Computed values

compound, symmetry, system, theory, remark, result, measured
GaInPAs, Pmm2, -, DFT-PBEsol, -, calculated lowest direct band-gap energy E_dir 0.256 eV, -
MnFe2Co2, Fmm2, under +3.38% shear between [010] and [001], DFT-PBEsol, -, density of states within about 0.2 eV of the Fermi energy 1.259 states/eV per atom; degree of spin polarisation around EF -5.59 %; maximum site-projected spin moment 2.573 Bohr magnetons; strain-induced change in total energy 2.007 meV/atom; shear stress 1.711 GPa, -
Cd5MgSe4Te2, P3m1, under uniaxial strain of -0.8% in the [11-20] direction, DFT (LDA), doubtful: the gap is so narrow that the bands may be crossed or inverted, calculated electronic band gap 0.04 eV, -
In2Al3AsSb4, R3m, -, DFT-r2SCAN, -, Debye temperature derived from elastic moduli 262.9 K, -
NaNCO, R3m, "+2.4% biaxial strain in the (0001) plane, other dimensions held", DFT (LDA), -, electron effective mass 0.62 m_0, -
PtAgF6, R-3, -, PET-MAD-S 1.6 (machine-learned potential), -, frequency of the lowest Γ-point optical mode (negative values denote imaginary frequencies) 86.42 cm⁻¹, -
Hg6SSeTe4, P3m1, -, Stillinger-Weber (force field), -, volume 31.1 Å³/atom, -
Ti8Al4CN3, P-3m1, under uniaxial strain of -1% in the [1-100] direction, DFT-PBEsol, -, volume 13.0 Å³/atom, -
B5P2Bi2Sb, R3m, -, PET-OMat-S (machine-learned potential), -, volume 16.6 Å³/atom, -
TiSiO4, Pmmm, -1% (001) biaxial strain, DFT-PBEsol, doubtful, "relative permittivity εr (electronic contribution, averaged over directions) 5.782; direction-averaged n(0) 2.405", -
Hf5ZrO3, R3, -, DFT-PBEsol, -, volume 15.2 Å³/atom, -
SrAg2S2, I4_1/amd, under uniaxial strain of +1.5% in the [100] direction, DFT-PBEsol, -, electron effective mass 0.24 m_0, -
CrNi2S4, P-1, -, DFT-HSE06, not the ground state, calculated electronic band gap 0.00 eV, -
Pb2ScTaO6, Pmm2, -, SCAN+rVV10, -, electron effective mass 0.33 m_0, -
KCN, R3m, at 20 GPa, DFT-HSE06, -, electron effective mass 0.61 m_0, -
Cs3AuGe4, Pmmn, -, DFT-r2SCAN, -, volume 36.7 Å³/atom, volume = 35.69 Å³/atom (diffraction)